ordered ZnS$_{0.5}$Se$_{0.25}$Te$_{0.25}$ (P3m1), P3m1 ordering, 40% unlike pairs | Stillinger-Weber (force field) | cell volume per atom 23.0 Å³/atom
beta-tritin tetranitride | PBE | crystallographic density D$_{x}$ 5.698 g/cm³ | average nearest-neighbor distance 2.051 Å | a 8.939 Å | c-axis length 3.471 Å | average Sn-site bond length (4 nearest neighbors) 2.060 Å; vs experiment: Sn3N4 (γ, spinel, Fd-3m): density = 7.42 g/cm³
Hf$_{3}$Si$_{4}$C$_{3}$Ge$_{4}$ (R3m) | r2SCAN+rVV10 | crystallographic density D$_{x}$ 6.904 g/cm³ | average nearest-neighbor distance 2.180 Å | a 3.282 Å | c-axis length 75.37 Å | mean distance between the Hf site and its first-shell neighbors 2.823 Å
HfZrSn2Se8 (C2), -3% biaxial strain in the (010) plane, other dimensions held | PBEsol | electron band mass 0.57 mₑ
delafossite AgLuO$_{2}$, +1.5% [11-20] uniaxial strain, lateral dimensions fixed | PBEsol | average nearest-neighbor distance 2.092 Å | shortest Lu–neighbor distance in the first coordination shell 2.225 Å | longest Lu bond length in the first coordination shell 2.235 Å
ordered Ta$_{0.5}$Nb$_{0.5}$Mo (P2/m), under uniaxial strain of +2.4% in the [100] direction | PET-MAD-S 1.6 (machine-learned potential) | cell volume per atom 16.9 Å³/atom
Al$_{7}$P$_{3}$As$_{2}$Sb$_{2}$ (R3m) | PBEsol | cell volume per atom 23.5 Å³/atom
ordered In$_{0.5}$Ga$_{0.5}$P$_{0.5}$As$_{0.5}$ (P3m1) | PBEsol | a 4.064 Å | c-axis length 20.15 Å | crystallographic density D$_{x}$ 5.020 g/cm³ | average nearest-neighbor distance 2.454 Å | shortest In–neighbor distance in the first coordination shell 2.515 Å | longest In bond length in the first coordination shell 2.635 Å
ordered ZnSe$_{0.5}$Te$_{0.5}$ (R-3m) | PBEsol | cell volume per atom 20.5 Å³/atom
CsRbTeI6 (F-43m), +4.5% uniaxial strain along [001], other dimensions held | HSE06 | calculated minimum direct band gap 2.249 eV
Ba2NiCdC6 (Fm-3m) | PBEsol | ΔE$_{f}$ 1.97 eV atom⁻¹
Rb2SnBrClI4 (I4mm) | r2SCAN+D3(BJ) | electron band mass 0.28 mₑ
Sn$_{2}$Au (Fm-3m), with the lattice vectors of AuGa$_{2}$ | SevenNet-0 (machine-learned potential) | lowest ω$_{opt}$(Γ) (< 0 if imaginary) 159.4 cm-1
Fe6Co6PtNi (P4mm) | PBE | magnetic moment per atom 2.01 μ_B/atom
TiNbN2 (Imma) | PBEsol | ΔE$_{f}$ -1.59 eV atom⁻¹
NaTlZn2Br6 (Pmm2), at 5 GPa | PBEsol | crystallographic density D$_{x}$ 5.660 g/cm³ | average nearest-neighbor distance 2.532 Å | average Br-site bond length (2 nearest neighbors) 2.549 Å
antimony(III) sulfide (Pnma) | PBE+D3(BJ) | cell volume per atom 23.5 Å³/atom; vs experiment: volume = 24.37 Å³/atom (diffraction)
cadmium tin diarsenide (P-4m2) | PBE | structural energy difference relative to the I-42d form 23.30 meV/atom
NbMo3S4Se4 (Pm) | LDA | cell volume per atom 18.6 Å³/atom
ordered Ga$_{0.5}$Al$_{0.5}$BN$_{2}$ (P3m1) | GW (G0W0 from PBE) | calculated band gap 4.88 eV
niobium(V) chloride (I4/m) | PBE+rVV10L | electron band mass 1.30 mₑ
CaSrO4 (I422) | optB86b-vdW | cell volume per atom 12.6 Å³/atom
LiCuH2 (I-42d) | MACE-MPA-0 (machine-learned potential) | cell volume per atom 8.7 Å³/atom
Sn$_{2}$PbMgO$_{6}$ (R3) | mBJ | calculated band gap 2.93 eV
HfSiCN (R3m) | PBEsol (remark: without LO-TO splitting) | highest phonon wavenumber at q = 0 (without LO–TO splitting) 726 cm-1
PbAlIn$_{2}$Sr$_{2}$ (P3m1), under uniaxial strain of +2.4% in the [1-100] direction | PBE (remark: doubtful) | c-axis length 8.414 Å
PbEuTe$_{2}$ (R-3m) | PBE | cell volume per atom 35.6 Å³/atom
InHgAsS3 (Cc), +1.5% biaxial strain in the (001) plane | r²SCAN | calculated minimum direct band gap 1.151 eV
ordered In$_{0.75}$Al$_{0.25}$Sb (Cm), Cm ordering, 42% unlike pairs | PBEsol | cell volume per atom 33.0 Å³/atom
In$_{5}$CuSe$_{8}$ (P-42m), +2% (001) biaxial strain | PBEsol | energy difference ΔE with respect to the unstrained lattice 2.594 meV/atom | half-trace of the in-plane stress tensor (compression negative) 0.851 GPa
Ta$_{2}$Hf (Fd-3m) | LDA+SOC | N(E) within ~0.2 eV of E$_{F}$ 1.816 states/eV per atom
SnTiS$_{4}$, nanosheet | PBE+SOC | work function Φ 6.26 eV